| compound | symmetry | case | method | remark | volume [Å³ per atom] | experimental value |
|---|---|---|---|---|---|---|
| Mn2 Mo1 Ni1 O6 | R3 | - | GGA-PBEsol | - | 9.7 | - |
| H6 La1 Os1 | R-3m | - | r²SCAN | - | 9.6 | - |
| B1 Cl3 | P6_3/m | at 4 GPa | PBEsol+D3(BJ) | - | 18.9 | B1 Cl3 (P63/m) at ambient pressure: volume 26.21 Å³/atom (diffraction) |
| Pb2 S3 Te1 Zn2 | Pm | - | r²SCAN | - | 26.5 | - |
| γ-TiCu | P4/nmm | - | GGA-PBEsol | - | 13.8 | volume 14.22 Å³/atom (diffraction) |
| Au1 Ga6 La1 | P4/mmm | - | r²SCAN+SOC | - | 19.6 | - |
| Ti2V3Mn | R-3m | - | PET-OMat-S (machine-learned potential) | - | 14.3 | - |
| Lu1 Zn6 Zr1 | P-6m2 | - | r²SCAN+D3(BJ)-ATM | - | 16.3 | - |
| Co2 Ni1 Pt1 | P4/mmm | - | optB88-vdW | - | 12.2 | - |
| La1 Zn1 | Imma | - | PET-MAD-S 1.6 (machine-learned potential) | - | 24.7 | La1 Zn1 (Pm-3m): volume 26.37 Å³/atom (diffraction) |
| Pt1 Zn3 | I4/mmm | - | N12 | - | 13.9 | - |
| CaPt5Bi6 | R32 | - | r²SCAN | - | 24.6 | - |
| RhCu2Mg3 | P4/mmm | - | GGA-PBEsol | - | 14.9 | - |
| Ga1 In2 P3 | Cmc2_1 | - | r²SCAN | - | 23.8 | - |
| Ga1 Mn1 Zn1 | P4/nmm | - | HISS | doubtful | 16.9 | - |
| ZrSnTe4 | I-4 | - | GGA-PBEsol | - | 36.0 | - |
| hcp Au | - | - | HSE12s | - | 17.7 | volume 17.77 Å³/atom (diffraction) |
| N2 O2 S3 | C2/c | at 2 GPa | rVV10 | - | 15.4 | - |
| Cs1 Li2 Na1 S4 Sn2 | Cm | - | GGA-PBEsol | - | 26.5 | - |
| C2 Cr1 Mo1 Ta1 V1 | P4mm | +1% uniaxial strain along [110] | r²SCAN | - | 11.5 | - |
| Sn6SiGe5 | Cm | - | MACE-MPA-0 (machine-learned potential) | - | 28.6 | - |
| Hf2BiN | P63/mmc | - | r²SCAN | - | 17.6 | - |
| Ba3 Ni1 O4 | I4/mmm | - | PET-MAD-S 1.6 (machine-learned potential) | - | 17.3 | - |
| Au1 In2 | R-3m | - | GGA-PBEsol | - | 23.5 | Au1 In2 (Fm-3m): volume 22.91 Å³/atom (diffraction) |
| Al1 As2 Ga2 Sb1 | C222 | - | PET-MAD-S 1.6 (machine-learned potential) | - | 20.3 | - |
| As1 Ga1 S4 | I-4 | - | TM | - | 22.9 | - |
| Be1 Cd4 S4 Se1 | R3m | - | r²SCAN | - | 23.8 | - |
| Ni3PdCd8 | Pm-3m | - | MACE-MPA-0 (machine-learned potential) | - | 20.6 | - |
| Ag2 Hf1 Zn1 | Fm-3m | - | GGA-PBEsol | - | 16.9 | - |
| ZnO | P42/mnm | - | r²SCAN | - | 12.3 | ZnO (P63mc): volume 11.90 Å³/atom (293 K, diffraction) |
| C3 In1 N1 Sn3 | Pm | - | GGA-PBEsol | - | 15.8 | - |
| As3 B1 Ga2 In1 P1 | Cm | - | DFT-LDA | - | 20.4 | - |